DFT results

Crystal & Space group & Theory & Result & measured \\
\hline
trigonal Ba$_{3}$STe$_{2}$ & P-3m1, No. 164 & PBEsol on HSE06 bands with spin–orbit coupling & mean mobility of electrons over crystal directions at room temperature 44.45 cm²/Vs; ab-plane electron mobility μ$_{e}$ at room temperature 44.72 cm²/Vs; c-axis electron mobility at room temperature 43.89 cm²/Vs & - \\
monoclinic YInGe$_{2}$O$_{7}$ & C2, No. 5 & MACE-MPA-0 (machine-learned potential) & Θ$_{D}$ (elastic) 408.1 K & - \\
D03 triiron silicide & - & DFT (PBEsol) & volume per atom 10.6 Å^3/atom & volume 11.24 Å³/atom (diffraction) \\
tetragonal ordered K$_{0.5}$Na$_{1.5}$Te & P-4m2, No. 115 & r2SCAN meta-GGA & volume per atom 35.6 Å^3/atom & - \\
cubic ordered Mg$_{0.75}$Hg$_{0.25}$S & P-43m, No. 215 & DFT (PBEsol) & total (electronic + ionic) dielectric constant 8.8 & - \\
rhombohedral LuSbO$_{3}$ & R3m, No. 160 & DFT (PBEsol) & electron effective mass 0.66 m₀ & - \\
tetragonal Cs$_{2}$SeF$_{2}$Cl$_{4}$ & I4/mmm, No. 139 & HSE06 hybrid DFT & theoretical energy gap 3.56 eV & - \\
HfNb3S6 & R-3 & DFT (PBEsol) & incompressibility 67 GPa & - \\